PBE gives L10 CoPt (P4/mmm, tetragonal) (in the ferromagnetic phase) a near-Fermi-level density of states (DOS, window half-width ≈ 0.4 eV) of 1.163 states/eV per atom, a spin polarisation of the electronic states near the Fermi level of -64.54 % and a maximum site-projected spin moment of 2.010 μB. When CoPt (P4/mmm) is measured, the ordered moment is 1.7 μB (for Co, on a powder). r2SCAN gives tetragonal ZrCrMnOs (I-4m2, tetragonal) a near-Fermi-level density of states (DOS, window half-width ≈ 0.4 eV) of 1.216 states/eV per atom, a spin polarisation of the electronic states near the Fermi level of 22.93 % and a maximum site-projected spin moment of 3.254 μB. PBE predicts that Nb3WO8 (P2/m) has a near-Fermi-level density of states (DOS, window half-width ≈ 0.4 eV) of 0.438 states/eV per atom. LDA gives monoclinic Ta2Pt2S5Se3 (Pm, monoclinic) a near-Fermi-level density of states (DOS, window half-width ≈ 0.4 eV) of 0.247 states/eV per atom. PBEsol gives Ti2TaAlC2 (P63/mmc) (-2.4% biaxial strain in the (0001) plane) a near-Fermi-level density of states (DOS, window half-width ≈ 0.4 eV) of 0.351 states/eV per atom, a total energy per atom referenced to zero strain of 18.79 meV per atom and an average in-plane normal stress (+ tensile, − compressive) of -10.28 GPa. PBEsol gives orthorhombic HfPdPb (Cmcm, orthorhombic) (under 10 GPa pressure) (remark: doubtful: the average over energy may be far from the value at the Fermi level itself, and can even change the other way) a near-Fermi-level density of states (DOS, window half-width ≈ 0.4 eV) of 0.582 states/eV per atom. rVV10 predicts that monoclinic HfTi2NbSi8 (Pm, monoclinic) has a near-Fermi-level density of states (DOS, window half-width ≈ 0.4 eV) of 0.375 states/eV per atom. WC predicts that rhombohedral Zr2WSiO8 (R3m, rhombohedral) (uniaxial strain ε = +0.75% along [0001]) (remark: doubtful: the average over energy may be far from the value at the Fermi level itself, and can even change the other way) has a near-Fermi-level density of states (DOS, window half-width ≈ 0.4 eV) of 0.322 states/eV per atom. RPBE gives trigonal Cu3Se2Te (P3m1, trigonal) ((0001) biaxial strain, ε∥ = +2%, ε⊥ = 0) a near-Fermi-level density of states (DOS, window half-width ≈ 0.4 eV) of 0.364 states/eV per atom. PBEsol predicts that Sn4C3Ge (P63mc) has a near-Fermi-level density of states (DOS, window half-width ≈ 0.4 eV) of 0.187 states/eV per atom. PBE gives MnFePt2 (Pmmm) (+1.6% uniaxial strain along [010], other dimensions held) a near-Fermi-level density of states (DOS, window half-width ≈ 0.4 eV) of 0.647 states/eV per atom, a maximum site-projected spin moment of 3.614 μB, a total energy per atom referenced to zero strain of 2.516 meV per atom and a uniaxial stress (tension positive) of 4.357 GPa. GFN1-xTB (tight binding) predicts that orthorhombic TaWMo2Se8 (Pmm2, orthorhombic) ((010) biaxial strain, ε∥ = +3%, ε⊥ = 0) has a near-Fermi-level density of states (DOS, window half-width ≈ 0.4 eV) of 0.311 states/eV per atom, a total energy per atom referenced to zero strain of 18.13 meV per atom and an average in-plane normal stress (+ tensile, − compressive) of 4.733 GPa. PBEsol predicts that orthorhombic MnTe (Cmcm, orthorhombic) has a near-Fermi-level density of states (DOS, window half-width ≈ 0.4 eV) of 0.701 states/eV per atom and a maximum site-projected spin moment of 3.411 μB. When MnTe (NiAs type, P63/mmc) is measured, the ordered moment is 5 μB (for Mn). PBE gives orthorhombic MoTeO6 (Pmn2_1, orthorhombic) (remark: doubtful) a near-Fermi-level density of states (DOS, window half-width ≈ 0.4 eV) of 0.189 states/eV per atom. r2SCAN+SOC gives monoclinic ZrTa2C3 (P2_1/m, monoclinic) a near-Fermi-level density of states (DOS, window half-width ≈ 0.4 eV) of 0.275 states/eV per atom. PBE+U predicts that Fe3N4 (Fd-3m) has a near-Fermi-level density of states (DOS, window half-width ≈ 0.4 eV) of 0.405 states/eV per atom, a spin polarisation of the electronic states near the Fermi level of 32.56 % and a maximum site-projected spin moment of 3.211 μB.